formula, space group, system, theory, remark, result, experimental value
1T-HfS2, P-3m1, -1.5% biaxial strain in the (0001) plane, PBE+D3(BJ), without LO-TO splitting, highest Γ-point phonon frequency 342 cm⁻¹, "unstrained HfS2 (1T, P-3m1): highest zone-centre phonon 337.4 cm⁻¹ (single crystal, 300 K, Raman scattering)"
Zr2InC MAX phase, P63/mmc, +2% biaxial strain in the (0001) plane, rSCAN, "doubtful: the average over energy may be far from the value at the Fermi level itself, and can even change the other way", density of electronic states g(E) within roughly 0.2 eV on either side of the Fermi level 0.275 states/eV per atom, -
KNaAl2Te4, I422, -, PBE0@PBE, -, calculated band gap 2.85 eV, -
Co1 Hf2 Ni3 Si4, C222, -3% uniaxial strain along [100], MACE-MPA-0 (machine-learned potential), -, volume 13.4 Å³ per atom, -
Ba1 Ni1 O6 Sr1 W1, F4̄3m, -0.8% uniaxial strain along [001], PET-OMat-S (machine-learned potential), -, volume 13.3 Å³ per atom, -
Mo1 Nb1 Se8 V2, Pmmm, -, PBEsol, -, density of electronic states g(E) within roughly 0.4 eV on either side of the Fermi level 0.809 states/eV per atom; degree of spin polarisation around E_F 14.01 %, -
Pt1 Re1 S4, P2/m, -, rVV10, doubtful: it includes the strain energy of another functional's geometry, formation energy -0.34 eV/atom, -
Mo1 W6, Fmmm, -2% biaxial strain in the (010) plane, PBEsol, -, "density of electronic states g(E) within roughly 0.2 eV on either side of the Fermi level 0.491 states/eV per atom; strain energy 23.04 meV per atom; average in-plane normal stress (+ tensile, − compressive) -12.11 GPa", -
W2MoSi6, C222, "+2% biaxial strain in the (001) plane, other dimensions held", PBEsol, -, "strain energy 16.35 meV per atom; average in-plane normal stress (+ tensile, − compressive) 9.418 GPa", -
Pd12ZnAl3, P4/mmm, on the lattice of Ni12ZnAl3, PBE, -, density of electronic states g(E) within roughly 0.4 eV on either side of the Fermi level 0.596 states/eV per atom, -
Pt5NiGe2Si, Pm, -, PBE, -, formation energy -0.45 eV/atom, -
tetragonal YOCl, P4/nmm, -, PBE, -, formation energy -3.10 eV/atom, "formation enthalpy -1020 kJ/mol (powder, 298 K, oxide melt drop solution calorimetry)"
Mo1 N4 Nb2 Ti1, P3m1, -, r²SCAN, -, formation energy -1.19 eV/atom, -
arsenic selenide, C2/m, +2% biaxial strain in the (100) plane, HSE06@PBE, -, calculated smallest direct gap 1.046 eV, "unstrained As2Se3 (phase not stated): smallest direct gap 2.0 eV (single crystal, 300 K, optical absorption)"
Ag1 Cl5 Na4, Immm, -, PW91, doubtful: it includes the strain energy of another functional's geometry, formation energy -1.60 eV/atom, -
ordered PbS₀.₂₅Se₀.₇₅, Pmmm, -, HSE06, -, calculated band gap 0.57 eV, -
AuBiTeSe, R3m, -, PET-OMAD-S (machine-learned potential), -, volume 25.3 Å³ per atom, -
niobium iron antimonide, F4̄3m, -, HSE06, -, calculated band gap 1.23 eV, "band gap 0.51 eV (at an unstated temperature, from high-temperature transport measurements)"
cubic BTO, Pm3̄m, -3% biaxial strain in the (110) plane, PBEsol, -, volume 12.1 Å³ per atom, unstrained BaTiO3 (Pm-3m): volume 12.86 Å³/atom (diffraction)
AlB2N2P, Cm, "-1.5% uniaxial strain along [001], other dimensions held", PET-MAD-S 1.6+D3(BJ) (machine-learned potential), without LO-TO splitting, highest Γ-point phonon frequency 1424 cm⁻¹, -
scrutinyite-type stannic oxide, -, -, LDA, -, volume 11.9 Å³ per atom, SnO2 (P42/mnm): volume 11.91 Å³/atom (diffraction)
ordered Sn₀.₅Ge₀.₅, R3̄m, +2% biaxial strain in the (0001) plane, r²SCAN, -, volume 30.0 Å³ per atom, -
Sr1 Te6 Zr1, -, "two-dimensional structure, +3.6% biaxial strain in its plane", PBEsol, doubtful, strain energy 31.40 meV per atom, -
elpasolite Cs2LiYCl6, Fm-3m, -1.6% uniaxial strain along [001], PBE, -, volume 29.8 Å³ per atom, unstrained Cs2LiYCl6 (Fm-3m): volume 28.82 Å³/atom (diffraction)